First-principles data

CdInAlSe4 (I-4) by r2SCAN → wavenumber of the lowest-lying optical phonon at the Brillouin zone centre (negative if imaginary) 61.91 cm-1, average κL at room temperature 4.670 W m-1 K-1, κ_lat ⊥ c at room temperature 4.282 W m-1 K-1, κL along the c axis at room temperature 5.447 W m-1 K-1, average lattice thermal conductivity of the isotopically pure crystal at room temperature 4.743 W m-1 K-1
KNa3SiCN4 (Cm) by PBEsol → electron band mass 0.60 m_e
TiMoCu6 (P4/mmm) by PBEsol → calculated density 8.604 g/cm³, mean distance to the closest neighbouring atom 2.560 Å, cell length a 4.419 Å, cell length c 5.190 Å, ⟨dNN⟩ (Cu site, 12-fold coordination) 2.661 Å
Mg2ScPd (F-43m) by PBEsol → average volume per atom 18.4 Å^3/atom
K2Ag2TiSe4 (C222) by PBEsol → Hill shear modulus 10.11 GPa, VRH-averaged elastic modulus E 26.86 GPa, ν_VRH 0.328, aggregate compressional wave velocity VP 2.947 km/s, speed of sound (shear waves, polycrystal) 1.490 km/s
Sr2SCl2 (R-3m) by vdW-DF-cx → hole effective mass (harmonic mean over directions) 1.137 m_e, Hill shear modulus 11.50 GPa, VRH-averaged elastic modulus E 28.77 GPa, elastic stiffness constant C11 56.44 GPa, elastic stiffness constant C12 14.54 GPa
Ti2RhAl3 (P3m1) by HSE06 → E_form -0.40 eV per atom
SnPtS2Se2 (P-3m1) by rVV10 → E_form -0.42 eV per atom
LiAg2Ga3O6 (C2/m) by DSH → theoretical energy band gap 3.38 eV
CeTeCl (P4/nmm) by SevenNet-l3i5 (machine-learned potential) → E_form -1.77 eV per atom
CdZn2SeTe2 (P2), +2.4% uniaxial strain along [010] by HSE06 → wavenumber of the lowest-lying optical phonon at the Brillouin zone centre (negative if imaginary) 31.13 cm-1
BaMgBiF (P4/nmm), -1% biaxial strain in the (001) plane by PBE0 → theoretical energy band gap 2.24 eV [experiment: unstrained BaMgBiF (LaOAgS-type (1111) tetragonal, P4/nmm): band gap = 0.9 eV (powder, diffuse reflectance)]
NiIn2 (I4/mcm) by r2SCAN → E_form -0.14 eV per atom
3R-copper gallium oxide, +0.5% biaxial strain in the (10-10) plane by PET-OMat-S+D3(BJ) (machine-learned potential) (remark: without LO-TO splitting) → highest optical phonon frequency at Γ 685 cm-1 [experiment: unstrained CuGaO2 (rhombohedral delafossite, R-3m): highest zone-centre phonon = 729 cm⁻¹ (Raman spectroscopy)]
Pt2B (P63/mmc) by HSE06 → average volume per atom 12.7 Å^3/atom
ordered Ga0.75Al0.25P0.25As0.75 (R3m), +2.4% biaxial strain in the (11-20) plane, other dimensions held by PET-OMAD-S (machine-learned potential) → strain energy per atom 12.36 meV atom⁻¹, average in-plane stress (tensile positive) 3.564 GPa